Calculated properties

PBEsol gives WMoZrN3 (Imm2) a cell volume per atom of 11.0 Å³/atom. TM predicts that Pt (R-3m) (-1% biaxial strain in the (0001) plane) has a cell volume per atom of 15.0 Å³/atom. When unstrained Pt (Fm-3m) is measured, the volume is 15.09 Å³/atom (diffraction). PBEsol gives Sc2TaPO8 (Cmmm) (at 6 GPa) a cell volume per atom of 10.3 Å³/atom. r²SCAN gives Cu2CdSiTe4 (Ama2) a cell volume per atom of 28.1 Å³/atom. rVV10 predicts that SnCdSSe (Pmm2) (under 8 GPa) has a cell volume per atom of 21.8 Å³/atom. PBEsol predicts that Ni3Sn (Fm-3m) has a cell volume per atom of 12.5 Å³/atom. In the lab, it shows a volume of 13.37 Å³/atom (diffraction). HSE06 predicts that In5NiY3 (P-62m) has a cell volume per atom of 23.4 Å³/atom. PET-OMat-S (machine-learned potential) predicts that GaCo2Ge (Fm-3m) (uniaxial strain ε = +0.75% along [111]) has a cell volume per atom of 12.2 Å³/atom.